Calculated properties

Task: estimate the AM05+U result for orthorhombic AlVZnO4 [Imma, no. 74].
Answer: net magnetic moment μ 0.3 μ_B/atom

Q: What does PET-OMat-S (machine-learned potential) give for tetragonal MgBeGe2As4 [I-42m, no. 121]?
A: The heat of formation is -0.2 eV atom⁻¹.

Task: estimate the DFT (PBEsol) result for Ta2O5 [Cmmm] (+3.6% biaxial strain in the (100) plane).
Answer: calculated minimum direct band gap 2.600 eV
When unstrained Ta2O5 (Amm2) is measured, the band gap is 4.0 eV (powder, diffuse reflectance).

Task: estimate the HSE06+D3(BJ) result for monoclinic LuBrI2 [P2_1/m, no. 11].
Answer: calculated band gap 3.3 eV

Q: What does MACE-MPA-0 (machine-learned potential) give for orthorhombic Pd5Os [Cmmm, no. 65] (remark: without LO-TO splitting)?
A: The highest-frequency Γ mode without LO–TO splitting is 189 cm⁻¹.

Q: What does HSE06 hybrid DFT give for tetragonal ZnAu2Cl4 [I-42m, no. 121]?
A: The heat of formation is -0.5 eV atom⁻¹.

Task: estimate the MACE-MPA-0 (machine-learned potential) result for monoclinic AuAgTa10 [C2/m, no. 12] (remark: without LO-TO splitting).
Answer: highest-frequency Γ mode without LO–TO splitting 156 cm⁻¹

Task: estimate the vdW-DF3-opt1 result for Ga4Se5S [Cm].
Answer: heat of formation -0.5 eV atom⁻¹

Task: estimate the r2SCAN meta-GGA result for tetragonal ZnPtBaGe2 [I-4m2, no. 119].
Answer: calculated band gap 0.0 eV

Q: What does GLLB-SC give for orthorhombic ordered In0.5Al0.5P0.5As0.5 [Pmm2, no. 25] (-3.6% biaxial strain parallel to (010))?
A: The calculated minimum direct band gap is 1.628 eV.

Task: estimate the r2SCAN meta-GGA result for monoclinic MoAs2 [C2/m, no. 12].
Answer: electronic DOS in a window of about ±0.2 eV centered on the Fermi energy 0.328 states/eV per atom

Q: What does HSE12 give for SnSi3Ge6 [Cm]?
A: The calculated band gap is 1.1 eV.

Task: estimate the DFT-LDA result for CaCoMnGe2 [I-4m2] (+1.5% biaxial strain in the (001) plane, other dimensions held).
Answer: electronic DOS in a window of about ±0.2 eV centered on the Fermi energy 0.701 states/eV per atom, spin polarization near the Fermi level -40.50 % and maximum site-projected spin moment 2.196 μB

Task: estimate the r2SCAN meta-GGA result for Rb2TiCl4Br2 [I4/mmm].
Answer: V/N 30 Å3/atom

Task: estimate the HSE06 hybrid DFT result for orthorhombic Cu5Pd3 [Cmmm, no. 65] (ε_[001] = +1.6%, uniaxial) (remark: doubtful: it relaxed to a cell whose proportions differ from the given one's by over 8%).
Answer: electronic DOS in a window of about ±0.2 eV centered on the Fermi energy 0.231 states/eV per atom, strain energy Es -1.034 meV/atom and uniaxial stress σ (positive in tension) -1.244 GPa

Task: estimate the HSE06 hybrid DFT result for K2CoF2Br2 [C2/m].
Answer: shortest F–X distance (X in the first shell) 1.923 Å and longest F–X distance (X = first-shell neighbor) 1.923 Å

Task: estimate the PET-MAD-S 1.6 (machine-learned potential) result for NaSnGaF6 [P312] (remark: without LO-TO splitting).
Answer: highest-frequency Γ mode without LO–TO splitting 517 cm⁻¹

Task: estimate the r2SCAN meta-GGA result for hexagonal BiAgBa [P-6m2, no. 187] (in the unit cell of BaAgSb).
Answer: mean nearest-neighbor separation 3.077 Å and average distance from the Bi site to its 3 nearest neighbors 2.780 Å

Task: estimate the PET-OMAD-S (machine-learned potential) result for Nb3Mo5 [P-4m2].
Answer: G_VRH 71.48 GPa, polycrystalline Young's modulus (Hill) 193.3 GPa, elastic tensor component C11 307.6 GPa, elastic tensor component C12 198.6 GPa, elastic tensor component C13 147.7 GPa and elastic tensor component C33 358.1 GPa

Q: What does r2SCAN meta-GGA give for tetragonal ordered Ga0.2Al0.8P [I-4m2, no. 119] (in the unit cell of GaAl4As5) (remark: without LO-TO splitting)?
A: The highest-frequency Γ mode without LO–TO splitting is 435 cm⁻¹.

Task: estimate the DFT-LDA result for C15 Co2Ta (remark: doubtful: it includes the strain energy of another functional's geometry).
Answer: heat of formation -0.3 eV atom⁻¹

Task: estimate the HSE06 hybrid DFT result for HgCd3SeTe3 [R3m].
Answer: V/N 34 Å3/atom

Task: estimate the WC result for Sr2AlNbO6 [Fm-3m].
Answer: heat of formation -3.1 eV atom⁻¹

Task: estimate the B3PW91 result for trigonal In3P2Sb [P3m1, no. 156] (in the unit cell of In3P2As).
Answer: calculated minimum direct band gap 0.532 eV

Task: estimate the DFT (PBEsol) result for pyrite PtP2.
Answer: Poisson's ratio (Hill) 0.237, polycrystalline longitudinal elastic wave velocity vl 6.272 km s⁻¹, polycrystalline transverse sound velocity 3.680 km s⁻¹ and θD from the mean sound velocity 488.4 K

Task: estimate the HSE06 hybrid DFT result for tetragonal WHf2Zr [P4/mmm, no. 123].
Answer: electronic DOS in a window of about ±0.2 eV centered on the Fermi energy 1.147 states/eV per atom and average electron speed at the Fermi level 4.129 10⁵ m/s

Q: What does MACE-MPA-0 (machine-learned potential) give for tetragonal CdAgY4 [P4/mmm, no. 123]?
A: The heat of formation is -0.2 eV atom⁻¹.

Task: estimate the DFT (PBEsol) result for orthorhombic PdRb2F3Cl [Amm2, no. 38] (in the unit cell of K2PdF3Cl).
Answer: ε(0) 5

Q: What does r2SCAN meta-GGA give for Ag2PbTe3 [Imm2]?
A: The ρ is 6.439 g/cm3, the mean nearest-neighbor separation is 2.789 Å, the a-axis length is 4.689 Å, the b-axis length is 13.81 Å, the cell length c is 6.418 Å and the average distance from the Ag site to its 4 nearest neighbors is 2.776 Å.

Q: What does DFT (PBEsol) give for TaAl2 [P6222] (at 10 GPa)?
A: The min. optical phonon freq. at Γ (imag. as negative) is -73.94 cm⁻¹.

Task: estimate the PBEsol+SOC result for Rb2RuBr6 [Fm-3m].
Answer: net magnetic moment μ 0.2 μ_B/atom

Task: estimate the PET-MAD-S 1.6 (machine-learned potential) result for B2 FeSi (+2% biaxial strain parallel to (111)).
Answer: V/N 10 Å3/atom